Pt4GaSn in P4/mmm / GGA-PBEsol / volume 17.7 Å³/atom
CaCuIrLa in #38 / r²SCAN / volume 23.5 Å³/atom
BiF6K2Rb in #146 / LDA / volume 19.4 Å³/atom
CaCu2P in #119 / r²SCAN / volume 18.1 Å³/atom
As2Mo in #12 / r²SCAN / volume 17.0 Å³/atom [measured: As2Mo (C2): volume 16.77 Å³/atom (diffraction)]
F2HLa in #160 / r²SCAN+D3(BJ) / volume 12.8 Å³/atom
AsCHf2 in #194 / BEEF-vdW / volume 16.0 Å³/atom
Rb2NaAlF6 in P-3m1 / SevenNet-l3i5 (machine-learned potential) / volume 18.2 Å³/atom
Zr2AuCu in Cmmm / HSE03 / volume 18.7 Å³/atom
3R-MoS2, -1.5% [11-20] uniaxial strain / BEEF-vdW / volume 19.3 Å³/atom [measured: unstrained MoS2 (R3m): volume 17.73 Å³/atom (diffraction)]
AlB8Ta3 in #191 / LDA / volume 8.8 Å³/atom
AlCuMg2Se4 in #121, -3% (100) biaxial strain / SOGGA / volume 23.0 Å³/atom